hybrid DFT (HSE06) predicts that AlHfC2 [P4/mmm, #123] (-2.4% uniaxial strain along [001]) has a density of states within about 0.2 eV of the Fermi level of 0.509 states/eV per atom, a mean Fermi velocity of 4.878 10⁵ m/s, an energy relative to the unstrained cell of 7.913 meV/atom and a uniaxial stress, positive in tension of -9.141 GPa.

DFT-PBEsol predicts that Ti2CGe MAX phase [P63/mmc] has a density of states within about 0.2 eV of the Fermi level of 0.390 states/eV per atom.

DFT (r2SCAN) gives WTiSe2Te2 [P3m1, #156] (remark: doubtful: it includes the strain energy of another functional's geometry) an energy of formation of -0.6 eV per atom.

DFT (r2SCAN) gives SnZnCu2S2Te2 [Fmm2, #42] (at 8 GPa) a lowest optical phonon at the zone centre (negative if imaginary) of 35.07 cm⁻¹.

MS-PBEl predicts that AlNiLa [C2/m, #12] has a density of states within about 0.2 eV of the Fermi level of 0.485 states/eV per atom.

r2SCAN+D3(BJ) predicts that bismuth selenobromide [R3m, #160] (remark: without LO-TO splitting) has a top optical phonon of 187 cm⁻¹. In experiments on BiSeBr (Pnma), the highest zone-centre phonon is 180 cm⁻¹ (film, Raman).

DFT (r2SCAN) predicts that Ir3Ru [I4/mmm, #139] has a resistivity at 300 K of 6 μΩ cm.

OFR2 gives WVCN [P3m1, #156] a calculated band gap of 0.0 eV.